DFT-PBEsol predicts that In$_2$ZrF$_6$ (C2/m) has a cell length a of 7.020 Å and a unit-cell parameter b of 7.730 Å.
DFT-PBEsol predicts that Bi incorporated on the Te sublattice (site 3 of 3) in ordered HgS0.2Se0.2Te0.6 (Cm) (substituted fraction x = 1/9) has a cell length a of 7.718 Å, a unit-cell parameter b of 4.469 Å, a unit-cell parameter c of 18.59 Å, a mean distance between the dopant and its 4 nearest neighbours of 2.794 Å and a relative change in volume per atom of 0.482 %.
DFT-HSE06 gives NaBGeO$_4$ (I-4) a cell length a of 4.810 Å, a unit-cell parameter c of 6.931 Å, a volumetric mass density of 3.530 g/cm3, an average nearest-neighbor distance ⟨d$_{NN}$⟩ of 1.627 Å and a minimum nearest-neighbour distance of 1.473 Å.
DFT-r2SCAN predicts that lead on the gallium site (next to 2 As and 2 Se) in AgGa$_3$As$_2$Se$_2$ (P-4m2) (on 1 of 12 sublattice sites) has a cell length a of 4.040 Å, a unit-cell parameter c of 12.00 Å, a mean distance between the dopant and its 4 nearest neighbours of 2.770 Å and a relative change in volume per atom of 2.630 %.
DFT-r2SCAN gives cadmium on the silver site in BaAg$_2$SiSe$_4$ (I-42m) (with 12.5% cadmium) a cell length a of 7.157 Å, a unit-cell parameter c of 8.311 Å, a mean distance between the dopant and its 4 nearest neighbours of 2.791 Å and a relative change in volume per atom of 1.202 %.
DFT-r2SCAN gives manganese on the arsenic site in NbAs (niobium monoarsenide) (I4$_1$md) (on 1 of 18 sublattice sites) a cell length a of 3.463 Å, a unit-cell parameter c of 11.77 Å, a mean distance between the dopant and its 6 nearest neighbours of 2.686 Å and a relative change in volume per atom of 0.337 %.
DFT-r2SCAN predicts that copper on the magnesium site (site 2 of 3) in BaCa$_2$Mg$_9$ (C2/m) (on 1 of 27 sublattice sites) has a cell length a of 10.84 Å, a unit-cell parameter b of 6.257 Å, a unit-cell parameter c of 10.63 Å, a mean distance between the dopant and its 6 nearest neighbours of 2.960 Å and a relative change in volume per atom of -1.682 %.
DFT-r2SCAN gives gallium on the tin site (10-fold site) in Ti$_7$Sn$_4$ (C2/m) (on 1 of 12 sublattice sites) a cell length a of 9.844 Å, a unit-cell parameter b of 5.687 Å, a unit-cell parameter c of 8.055 Å, a mean distance between the dopant and its 10 nearest neighbours of 2.759 Å and a relative change in volume per atom of -1.132 %.
DFT-PBEsol gives U$_3$As$_4$ (I-43d) a cell length a of 8.366 Å. When it is measured, a = 8.521 Å (Th3P4 type).
DFT-r2SCAN gives Y3Rh3In2 (P63/mcm) a cell length a of 8.160 Å and a unit-cell parameter c of 5.884 Å.
DFT-r2SCAN gives cadmium on the indium site in HgIn$_2$PbCl$_4$ (C2/m) (on 1 of 6 sublattice sites) a cell length a of 12.53 Å, a unit-cell parameter b of 4.454 Å, a unit-cell parameter c of 9.019 Å and a relative change in volume per atom of -4.036 %.
DFT-r2SCAN gives LuAgSn (P6$_3$mc) a cell length a of 4.655 Å, a unit-cell parameter c of 7.286 Å, a volumetric mass density of 9.755 g/cm3, an average nearest-neighbor distance ⟨d$_{NN}$⟩ of 2.852 Å and a minimum nearest-neighbour distance of 2.786 Å. When it is measured, a = 4.635, c = 7.232 Å (Guinier X-ray powder diffraction).
r²SCAN+D3(BJ) gives tantalum on the ruthenium site in RuSe$_2$ (ruthenium diselenide) (C2/m) (on 1 of 12 sublattice sites) a cell length a of 12.62 Å, a unit-cell parameter b of 3.573 Å, a unit-cell parameter c of 5.796 Å, a mean distance between the dopant and its 8 nearest neighbours of 2.663 Å and a relative change in volume per atom of -0.082 %.
DFT-r2SCAN predicts that cadmium on the aluminum site (site 1 of 2) in InGa$_3$Al$_2$P$_6$ (Pmm2) (on 1 of 4 sublattice sites) has a cell length a of 3.913 Å, a unit-cell parameter b of 3.909 Å, a unit-cell parameter c of 16.88 Å, a mean distance between the dopant and its 4 nearest neighbours of 2.530 Å and a relative change in volume per atom of 1.682 %.
DFT-r2SCAN gives iodine on the selenium site in CdSe (cadmium(II) selenide) (Fm-3m) (on 1 of 16 sublattice sites) a cell length a of 5.726 Å, a mean distance between the dopant and its 6 nearest neighbours of 3.029 Å and a relative change in volume per atom of 2.130 %.
DFT-r2SCAN predicts that Zr$_8$C$_5$N$_3$ (R-3m) has a cell length a of 6.599 Å and a unit-cell parameter c of 16.17 Å.
DFT-r2SCAN gives zinc on the aluminum site (site 3 of 3) in Cu$_4$Al$_3$ (R3m) (with 16.7% zinc) a cell length a of 2.706 Å, a unit-cell parameter c of 43.23 Å, a mean distance between the dopant and its 12 nearest neighbours of 2.637 Å and a relative change in volume per atom of -0.797 %.
DFT-r2SCAN gives TiPd$_{14}$Sn (P4/mmm) a cell length a of 5.578 Å and a unit-cell parameter c of 7.794 Å.
DFT-r2SCAN predicts that Nb2W5C7 (P-6m2) has a cell length a of 2.946 Å and a unit-cell parameter c of 19.96 Å.
DFT-r2SCAN predicts that Ca2AgAl7 (P4mm) has a cell length a of 4.212 Å and a unit-cell parameter c of 11.61 Å.
DFT-r2SCAN gives indium on the titanium site (6-fold site) in Ti$_2$Ni (Fd-3m) (on 1 of 16 sublattice sites) a cell length a of 11.30 Å, a mean distance between the dopant and its 6 nearest neighbours of 2.605 Å and a relative change in volume per atom of 1.468 %.
DFT-r2SCAN predicts that silicon on the oxygen site in modified-fluorite ruthenia (with 12.5% silicon) has a cell length a of 4.990 Å, a mean distance between the dopant and its 3 nearest neighbours of 2.036 Å and a relative change in volume per atom of 9.454 %.
DFT-r2SCAN gives platinum on the iridium site in CuIrS$_2$ (P2$_1$/m) (on 1 of 8 sublattice sites) a cell length a of 6.197 Å, a unit-cell parameter b of 3.586 Å, a unit-cell parameter c of 6.943 Å, a mean distance between the dopant and its 6 nearest neighbours of 2.428 Å and a relative change in volume per atom of 0.238 %.
DFT-r2SCAN gives In$_2$Ga$_5$Sb$_7$ (I-4m2) a cell length a of 4.422 Å and a unit-cell parameter c of 43.82 Å.
DFT-r2SCAN predicts that CaMgYZn (F-43m) has a cell length a of 7.456 Å.
DFT-r2SCAN gives Y$_2$Rh$_3$GaGe$_4$ (P-4m2) a cell length a of 4.156 Å and a unit-cell parameter c of 10.32 Å.
DFT-r2SCAN predicts that Cd substituting for Ga (site 4 of 4) in Ga4Al2BP7 (R3m) (1 in 16) has a cell length a of 3.782 Å, a unit-cell parameter c of 65.42 Å, a mean distance between the dopant and its 4 nearest neighbours of 2.477 Å and a relative change in volume per atom of 0.761 %.
DFT-r2SCAN gives Rh substituting for Fe in ε-FeSi (P213) (1 in 32) (remark: doubtful: the cells may be in different spin or electronic states, so their differences needn't come from the stated change) a cell length a of 4.453 Å, a mean distance between the dopant and its 13 nearest neighbours of 2.608 Å and a relative change in volume per atom of 3.441 %.
DFT-r2SCAN gives Ba3Au (Cmcm) a cell length a of 4.408 Å, a unit-cell parameter b of 15.12 Å, a unit-cell parameter c of 11.80 Å, a volumetric mass density of 5.144 g/cm3, an average nearest-neighbor distance ⟨d$_{NN}$⟩ of 3.313 Å and a minimum nearest-neighbour distance of 3.268 Å.
DFT-r2SCAN predicts that Ta$_2$CrFe (Fm-3m) has a cell length a of 6.108 Å.
DFT-r2SCAN predicts that sulfur on the boron site in hexagonal vanadium diboride (on 1 of 16 sublattice sites) has a cell length a of 3.020 Å, a unit-cell parameter c of 3.075 Å, a mean distance between the dopant and its 3 nearest neighbours of 1.862 Å and a relative change in volume per atom of 4.445 %.
DFT-r2SCAN gives TiRh$_4$In$_2$Ga (P4/mmm) a cell length a of 4.309 Å, a unit-cell parameter c of 6.610 Å, a volumetric mass density of 10.27 g/cm3, an average nearest-neighbor distance ⟨d$_{NN}$⟩ of 2.710 Å and an average distance from In to its 8 nearest neighbors of 2.715 Å.